First-principles data

GFN1-xTB (tight binding) run on AgCu5I6 (Pm), ε_[010] = +0.75%, uniaxial finished: hole mass (harmonic mean over directions) = 0.837 m_e, energy relative to the unstrained cell = 0.240 meV/atom, uniaxial stress, positive in tension = 0.339 GPa
rSCAN run on Fe3O6S (R3), at a pressure of 15 GPa (remark: doubtful: the smearing may have much effect on the result) finished: net magnetic moment = 0.40 μB/atom
HSE06 run on HfSiO4 (hafnium silicate) (Cmmm) finished: calculated smallest direct gap = 3.489 eV
PBE+D3 run on As (arsenic), isolated sheet (remark: doubtful: it relaxed to a cell whose proportions differ from the given one's by over 8%) finished: ionization energy = 4.50 eV
GFN1-xTB (tight binding) run on zinc-blende SiGe (F-43m), +3.6% biaxial strain in the (110) plane, other dimensions held (remark: without LO-TO splitting) finished: highest zone-center phonon frequency = 297 cm-1; vs lab value: Si0.5Ge0.5 (diamond-type random alloy, Fd-3m): highest zone-centre phonon = 490 cm⁻¹ (film, 300 K, Raman scattering)
PBE run on C2Nb2TaW (P3m1), (0001)-plane biaxial strain: -2% finished: strain normal to the (0001) plane = 1.270 %
SevenNet-0 (machine-learned potential) run on BiGa3LiTl3 (P4mm) finished: volume = 25.2 Å³/atom
AM05 run on 2H-aluminum phosphide finished: mean electron effective mass = 0.32 m_e
SevenNet-0 (machine-learned potential) run on AgCuSn2 (P-3m1) finished: volume = 21.6 Å³/atom
PET-OMat-S (machine-learned potential) run on Ni2SiTa (P4mm) finished: shear modulus (Hill average) = 36.63 GPa, Young's modulus (Hill average) = 103.3 GPa, Poisson's ratio (Hill average) = 0.410, longitudinal speed of sound in a polycrystal = 4.774 km/s, transverse speed of sound in a polycrystal = 1.863 km/s, elastic Debye temperature = 268.5 K
PET-OMat-S (machine-learned potential) run on AlN6Sc3Y2 (P3m1), (0001)-plane biaxial strain: +1.5% finished: volume = 12.3 Å³/atom
PBE0@PBE run on GeS (germanium monosulfide), isolated sheet, in the unit cell of GeSe finished: calculated smallest direct gap = 3.198 eV
HSE06@PBE run on O6Sn5Zn (Pmm2), uniaxial strain ∥ [010]: +2%, transverse dimensions constant finished: calculated band gap = 0.80 eV
PBEsol run on ScAl3O6 (Cm) finished: volume = 10.1 Å³/atom
PBEsol run on Co4Cu (Cm), ε_[100] = -3%, uniaxial finished: volume = 10.4 Å³/atom
PET-OMat-S+D3(BJ) (machine-learned potential) run on AlIn2N5Sc2 (Cm) finished: lowest optical phonon at the zone centre (negative if imaginary) = 123.5 cm⁻¹
SCAN run on wurtzite AlAs (P63mc), +3% biaxial strain in the (0001) plane finished: energy relative to the unstrained cell = 21.36 meV/atom, mean in-plane stress, positive in tension = 4.792 GPa
PBE run on CdCu4MgSe8Si2 (Pm), (001)-plane biaxial strain: +1% finished: mean electron effective mass = 0.11 m_e
PBEsol run on Cd3Se2Te2Zn (Amm2) finished: hole mass (harmonic mean over directions) = 0.124 m_e
PBE run on B2Dy3Ni13 (P6/mmm) finished: lattice constant a = 4.930 Å, lattice constant c = 10.88 Å; vs lab value: a = 4.922 Å (298 K)
r2SCAN run on ZrS2 (zirconium disulfide) (Pca21) finished: volume = 20.2 Å³/atom
GLLB-SC run on Cu3S2Se2V (Cmm2) (remark: doubtful) finished: mean electron effective mass = 1.64 m_e
PBEsol run on Si4TaW (Cmmm) finished: volume = 13.9 Å³/atom
PBE run on FeNiPtW (P4mm) finished: net magnetic moment = 0.84 μB/atom